First-principles data

Calculations on BiSb3Se4Te2 (Pm, No. 6) (+3% biaxial strain in the (001) plane) with HSEsol yield a computed direct gap E_g,dir of 0.473 eV.

Calculations on Ge3Si (P-4m2) with GFN1-xTB (tight binding) yield a computed direct gap E_g,dir of 0.267 eV.

With DFT-PBE, we obtain for Li4AgCl5 (R-3m, No. 166) (+1% uniaxial strain along [11-20]) a computed direct gap E_g,dir of 3.340 eV.

With MS2, we obtain for a nanosheet of HfZrO3Te (+1% uniaxial strain along a shortest lattice vector) a computed direct gap E_g,dir of 1.479 eV.

Calculations on rock-salt potassium fluoride with DFT-HSE06 yield a computed direct gap E_g,dir of 8.272 eV. In experiments on it, the band gap is 10.8 eV.

Calculations on AuCuCl2 (P3m1, No. 156) with PBEsol0 yield a computed direct gap E_g,dir of 1.568 eV.

Calculations on Sn2S3Se (Pmc21, No. 26) (+2% uniaxial strain along [010]) with r2SCAN+rVV10 yield a computed direct gap E_g,dir of 1.120 eV.

Calculations on Ba3ZrSn2O9 (P4/mmm, No. 123) (at 6 GPa) with HSE06@PBE yield a computed direct gap E_g,dir of 3.879 eV.

With PBE+D3, we obtain for In2SeS (P-6m2, No. 187) (+0.8% biaxial strain in the (0001) plane) a computed direct gap E_g,dir of 0.235 eV.

With DFT-r2SCAN, we obtain for Pb3CdS4 (Pmmm, No. 47) (+1% biaxial strain in the (001) plane) a computed direct gap E_g,dir of 0.545 eV.

With DFT-PBE, we obtain for Mg3InGaO6 (R3m, No. 160) (-3% uniaxial strain along [0001]) a computed direct gap E_g,dir of 2.255 eV.

Calculations on a nanosheet of BiInSTe2 with HSE06@PBE yield a computed direct gap E_g,dir of 1.472 eV.

With HSE06@PBE, we obtain for GeSi3O8 (C2, No. 5) (-0.75% biaxial strain in the (001) plane) a computed direct gap E_g,dir of 6.599 eV.

With DFT-PBEsol, we obtain for tantalum pentoxide (Ta2O5) (Cmmm, No. 65) (+1% biaxial strain in the (100) plane) a computed direct gap E_g,dir of 2.689 eV. When unstrained Ta2O5 (Amm2) is measured, the band gap is 4.0 eV (powder, diffuse reflectance).

Calculations on a nanosheet of tungsten diselenide (WSe2) with DFT-PBE yield a computed direct gap E_g,dir of 1.547 eV.

With revTPSS, we obtain for Mg2TiGeO6 (R3, No. 146) (+1% biaxial strain in the (0001) plane) a computed direct gap E_g,dir of 3.309 eV.

With PBE+D3(BJ), we obtain for LiCAF (LiCaAlF6) (P-31c, No. 163) (+1.5% biaxial strain in the (0001) plane, other dimensions held) a computed direct gap E_g,dir of 7.773 eV. In the lab, unstrained LiCaAlF6 (P-31c) shows a band gap of 12.65 eV (single crystal, synchrotron VUV reflection and luminescence excitation spectra).

With GW (G0W0 from PBE), we obtain for ZrSnO4 (P-3m1) (+1.5% biaxial strain in the (0001) plane) a computed direct gap E_g,dir of 3.326 eV.

With HSE06@PBE, we obtain for tantalum dioxyfluoride (TaO2F) (P4/mmm, No. 123) a computed direct gap E_g,dir of 4.340 eV. Experimentally, TaO2F (perovskite-type with empty A site, Pm-3m) has a band gap of 4.1 eV (powder, diffuse reflectance).

With HSE06@PBE, we obtain for YAlO3 (R-3) a computed direct gap E_g,dir of 6.756 eV.

Calculations on MgCdCl2Br2 (Cm) with PBE+D3(BJ) yield a computed direct gap E_g,dir of 3.523 eV.

With DFT-HSE06, we obtain for ZrSi5N8 (R-3m, No. 166) a computed direct gap E_g,dir of 2.911 eV.

With DFT-PBEsol, we obtain for Pb2HfTiO6 (P4mm, No. 99) a computed direct gap E_g,dir of 1.923 eV.

With DFT-HSE06, we obtain for NbSe2F (Amm2, No. 38) a computed direct gap E_g,dir of 0.194 eV.

Calculations on MgCd2ZnO4 (Pm, No. 6) (-1.6% biaxial strain in the (100) plane) with DFT-PBEsol yield a computed direct gap E_g,dir of 0.447 eV.

With DFT-PBEsol, we obtain for K2CuBiI6 (Fm-3m, No. 225) a computed direct gap E_g,dir of 1.059 eV.

With DFT-HSE06, we obtain for B3 aluminum arsenide a computed direct gap E_g,dir of 2.602 eV. Experiment gives it a smallest direct gap of 3.0 eV (298 K).

Calculations on beta-germanium telluride with BLYP yield a computed direct gap E_g,dir of 0.698 eV.

With DFT-HSE06, we obtain for Zn2SSe (P3m1, No. 156) (+1.6% biaxial strain in the (0001) plane, other dimensions held) a computed direct gap E_g,dir of 2.562 eV.

With HSE06@PBE, we obtain for Cd2Zn6SeS5Te2 (Cmm2, No. 35) (+1% biaxial strain in the (001) plane) a computed direct gap E_g,dir of 1.712 eV.

With HSE06@PBE, we obtain for La3TaO7 (Cmmm) a computed direct gap E_g,dir of 5.501 eV. Measurements on La3TaO7 (orthorhombic weberite, Cmcm) find a band gap of 4.6 eV.

Calculations on Cd4S2SeTe (P3m1, No. 156) with DFT-HSE06 yield a computed direct gap E_g,dir of 0.828 eV.